DFT results

InPt$_{2}$U (space group I4/mmm, #139) ((001)-plane biaxial strain: +2%) was studied in OFR2, where its density of states within about 0.4 eV of the Fermi level equals 1.235 states/eV per atom and its largest spin moment on one atom equals 1.873 μB. Within SCAN+rVV10, TaNb3S8 (space group Imm2) (at 3 GPa) is found to have a density of states within about 0.4 eV of the Fermi level of 0.645 states/eV per atom. Within HSE12, CuPdCr$_{2}$ (space group P4/mmm, #123) (remark: doubtful: it relaxed to a cell whose proportions differ from the given one's by over 8%) is found to have a density of states within about 0.4 eV of the Fermi level of 0.362 states/eV per atom and a largest spin moment on one atom of 4.002 μB. Nb8Co4SnSb3 (space group Cm) (-3.6% biaxial strain in the (100) plane, other dimensions held) was studied in HSE06 hybrid DFT, where its density of states within about 0.4 eV of the Fermi level equals 0.425 states/eV per atom, its energy relative to the unstrained cell equals 59.71 meV/atom and its mean in-plane stress, positive in tension equals -16.89 GPa. Within DFT (PBEsol), Mn$_{2}$BaGe$_{2}$ (space group I4/mmm, #139) (magnetic moments reversed on every other (001) plane) is found to have a density of states within about 0.4 eV of the Fermi level of 0.614 states/eV per atom, a largest spin moment on one atom of 2.207 μB and an energy relative to the ferromagnetic start of -13.06 meV per Mn atom. As measured, Mn2BaGe2 (I4/mmm) has an ordered moment of 3.6 μB (for Mn, 2 K, neutron diffraction). Within DFT (PBEsol), AlCr$_{4}$N$_{3}$ (space group P6$_{3}$/mmc, #194) (at the lattice parameters of Ti$_{4}$AlN$_{3}$) is found to have a density of states within about 0.4 eV of the Fermi level of 0.814 states/eV per atom, a spin polarisation near the Fermi level of 47.85 % and a largest spin moment on one atom of 2.293 μB. ordered Zr$_{0.5}$Ti$_{1.5}$B (space group Cm, #8) was studied in r2SCAN meta-GGA, where its density of states within about 0.4 eV of the Fermi level equals 0.768 states/eV per atom. Within LDA (VWN), PtCo$_{2}$W (space group I$\bar{4}$m2, #119) (ferromagnetic configuration) is found to have a density of states within about 0.4 eV of the Fermi level of 1.048 states/eV per atom, a spin polarisation near the Fermi level of -27.12 % and a largest spin moment on one atom of 0.802 μB.